SnPb₃STe₂Se (space group No. 6) / HSE06 / calculated band gap: 0.44 eV
InSn (space group No. 123), P = 3 GPa / PBEsol / volume: 24.8 Å³/atom
MgRh₂In (space group No. 225) / r2SCAN / volume: 15.6 Å³/atom
Cs₄ZnSb₂ (space group No. 166) / PBEsol+SOC / calculated band gap: 0.88 eV
strontium orthoplumbate (space group No. 11), P = 4 GPa / HSE06 / calculated band gap: 3.14 eV [measured: Sr2PbO4 (Pbam): optical gap = 1.75 eV (roughly, at room temperature, by diffuse reflectance, on a powder)]
YAgCuIn (space group No. 216) / HSE06 / calculated band gap: 0.00 eV
CuAg₂In (space group No. 139) / LDA / volume: 15.8 Å³/atom
Cu3Au-type TiPt₃ / LDA / mean Fermi velocity: 2.361 10⁵ m/s